Simulation summary

Q: What does MACE-MPA-0 (machine-learned potential) give for InGa3P2Sb2 (Pm)?
A: The shear modulus (VRH average) is 25.13 GPa and the Hill-averaged Young's modulus is 65.19 GPa.

Q: What does DFT-PBE give for Cu5NiSn2 (Pm) (+1.6% uniaxial strain along [001], other dimensions held)?
A: The calculated energy band gap is 0.0 eV.

Task: estimate the LDA (VWN) result for Fe2CoCu (P2/m) (biaxial ε∥ = +2.4%, (001) plane).
Answer: DOS within ~0.2 eV of EF 0.995 states/eV per atom, average band velocity magnitude at EF 2.641 10⁵ m/s, spin polarization around the Fermi energy -58.92 % and maximum local spin moment 2.548 Bohr magnetons

Task: estimate the DFT-PBEsol result for PbCrO3 (Pm-3m) (remark: not the ground state).
Answer: atomic volume 11 Å3/atom

When unstrained BN (P63/mmc) is measured, the volume is 9.04 Å³/atom (diffraction).
Q: What does DFT (LDA) give for hexagonal boron nitride (biaxial ε∥ = -2%, (0001) plane)?
A: The atomic volume is 8 Å3/atom.

Task: estimate the PET-MAD-S 1.6 (machine-learned potential) result for AlBP2 (P3m1).
Answer: atomic volume 16 Å3/atom

Task: estimate the optB88-vdW result for strontium nitride fluoride (R-3m).
Answer: calculated smallest valence-to-conduction band gap at the same k-point 1.515 eV

Task: estimate the DFT-PBE result for GaNbGe2 (P6_3mc) (constrained to the GaVGe2 lattice).
Answer: ⟨dNN⟩ 2.570 angstrom and average Nb-site bond length (7 nearest neighbors) 2.687 angstrom

Q: What does DFT (LDA) give for CeZrNi4 (F-43m) (+1% uniaxial strain along [111])?
A: The atomic volume is 14 Å3/atom.

Task: estimate the RPBE result for Ni2Pt2GeSi3 (Pm) (+0.8% uniaxial strain along [010]) (remark: doubtful: the k-mesh, or the interpolation on it, may be too coarse).
Answer: DOS within ~0.2 eV of EF 0.304 states/eV per atom

Task: estimate the LDA (VWN)+SOC result for tantalum ditelluride (R-3m).
Answer: DOS within ~0.2 eV of EF 0.675 states/eV per atom and average band velocity magnitude at EF 4.623 10⁵ m/s

Task: estimate the DFT-PBE result for Cd2Hg2S3Se (P3m1) (biaxial ε∥ = -1%, (10-10) plane).
Answer: strain energy per atom 1.126 meV per atom and mean in-plane stress (negative in compression) -0.675 GPa

In experiments on unstrained AlF3 (R-3c), the refractive index is 1.376.
Q: What does DFT-PBEsol give for aluminum trifluoride (Pm-3m) (+1.5% biaxial strain parallel to (111), zero out-of-plane strain)?
A: The lowest zone-center optical phonon frequency (negative if imaginary) is 212.7 cm^-1, the ε∞ (isotropic average) is 1.914, the static refractive index n(0) averaged over directions is 1.384 and the signed birefringence (nε − nω) is -0.003.

Q: What does DFT-PBEsol give for hafnium oxysulfide (P2_13)?
A: The K0 is 154 GPa.

Task: estimate the DFT-PBEsol result for Li3Co2NiO6 (C2/m) (+1.6% biaxial strain in the (001) plane, other dimensions held).
Answer: ⟨dNN⟩ 1.944 angstrom, min. Li–1NN distance 2.022 angstrom and maximum first-shell Li–neighbour separation r_max 2.294 angstrom

Experimentally, unstrained V3B2 (P4/mbm) has a band gap of 0 eV (metallic, no gap).
Q: What does DFT-r2SCAN give for V3B2 (P4/mbm) ([001]–[100] shear strain: +3%)?
A: The calculated energy band gap is 0.0 eV.

Task: estimate the DFT-PBEsol result for GeSc2SeTe3 (Imm2) (under uniaxial strain of +1.6% in the [010] direction, other dimensions fixed).
Answer: calculated smallest valence-to-conduction band gap at the same k-point 0.175 eV

Q: What does DFT-PBEsol give for Mo3ZrNb2N6 (P3m1)?
A: The atomic volume is 11 Å3/atom.

Q: What does DFT (LDA) give for zinc telluride (biaxial ε∥ = -3%, (110) plane)?
A: The strain energy per atom is 16.68 meV per atom and the mean in-plane stress (negative in compression) is -3.279 GPa.

Task: estimate the r²SCAN+D3(BJ)-ATM result for cubic rubidium selenide (biaxial ε∥ = +0.8%, (110) plane).
Answer: lowest zone-center optical phonon frequency (negative if imaginary) 77.20 cm^-1, ε∞ (isotropic average) 3.106 and static refractive index n(0) averaged over directions 1.762

Q: What does DFT-PBEsol give for Zr2MoRu3Si3 (Amm2)?
A: The heat of formation is -0.8 eV/atom.

Task: estimate the DFT-PBEsol result for NiHI (P6_3/mmc) (remark: without LO-TO splitting).
Answer: highest-frequency Γ mode without LO–TO splitting 1932 cm^-1

Task: estimate the PET-OMat-S (machine-learned potential) result for GaSbN2 (P3m1) (at 0.5 GPa) (remark: without LO-TO splitting).
Answer: highest-frequency Γ mode without LO–TO splitting 622 cm^-1

When Li2SrTa2O7 (I4/mmm) is measured, the volume is 11.83 Å³/atom (diffraction).
Task: estimate the DFT-r2SCAN result for Li2SrTa2O7 (I4/mmm).
Answer: atomic volume 12 Å3/atom